Simulation summary

Compound & Symmetry & System & Theory & Remark & Result & measured \\
\hline
KOs2O6 & Fd-3m & - & r2SCAN & - & mean atomic volume 14.3 Å³ per atom & volume 14.25 Å³/atom (diffraction) \\
Cs₂F₆Sn & Fm-3m, cubic & - & PBE & - & ρ 3.96 g/cm3; decomposition energy ΔE_d (compound minus competing phases) -88 meV atom⁻¹; cohesion energy 4.03 eV atom⁻¹ & - \\
GdTe₆Ti₃ & R-3, rhombohedral & - & r2SCAN+rVV10 & - & ρ 6.11 g/cm3; decomposition energy ΔE_d (compound minus competing phases) 51 meV atom⁻¹; cohesion energy 4.42 eV atom⁻¹; density of states at the Fermi energy 0.18 per eV per atom & - \\
FeMnRbS₃ & C2/c, monoclinic & - & r2SCAN+rVV10 & - & calculated direct gap E_g^dir 1.13 eV & - \\
EuF2 & Fm-3m & - & r2SCAN & the magnetic order is undecided & max. atomic moment 6.78 μ_B; magnetisation μ_0M 1.67 T; energy of the lowest non-ferromagnetic order relative to the ferromagnetic state 1.3 meV per magnetic atom & - \\
CaCu₂Sn₂ & C2/m, monoclinic & - & r2SCAN & - & E_f -0.34 eV atom⁻¹ & - \\
Se₃Ta₂Te & P6₃mc, hexagonal & - & optB86b-vdW & - & ρ 8.76 g/cm3; density of states at the Fermi energy 1.008 per eV per atom & - \\
F₆InTb & Fm-3m, cubic & - & r2SCAN & 4f moments left out & net magnetization 0.00 μB per atom & - \\
monoclinic Cl₆Na₃Y & P2₁/c, monoclinic & - & r2SCAN & - & incompressibility 22 GPa & - \\
Cs₂P₂S₆ & Immm, orthorhombic & - & r2SCAN+rVV10 & - & net magnetization 0.00 μB per atom & - \\
O₆Pa₂SZr & P-3m1, trigonal & - & r2SCAN+rVV10 & - & net magnetization 0.00 μB per atom & - \\
BaBeSi₂Te₆ & P1, triclinic & - & r2SCAN+rVV10 & - & E_f -0.56 eV atom⁻¹ & - \\
B₄Mn₃Mo & Pm, monoclinic & - & r2SCAN & - & ρ 6.97 g/cm3; decomposition energy ΔE_d (compound minus competing phases) 24 meV atom⁻¹; cohesion energy 5.47 eV atom⁻¹; density of states at the Fermi energy 0.24 per eV per atom & - \\
F₃Fe & Imma, orthorhombic & - & r2SCAN+U & - & E_f -2.63 eV atom⁻¹ & F3Fe (trigonal, R-3c): formation enthalpy -1042 kJ/mol, or -2.7 eV/atom \\
AgBi₂Mn₂Na & P4mm, tetragonal & - & r2SCAN+rVV10 & - & max. atomic moment 4.17 μ_B; magnetisation μ_0M 0.00 T; modulus of the electron spin polarization P(E_F) 0.0 %; energy of the lowest non-ferromagnetic order relative to the ferromagnetic state -148.7 meV per magnetic atom & - \\
BeCo₂Ge₂ & I4/mmm, tetragonal & NM calculation & r2SCAN & - & ρ 7.80 g/cm3; cohesion energy 4.03 eV atom⁻¹; density of states at the Fermi energy 0.666 per eV per atom & - \\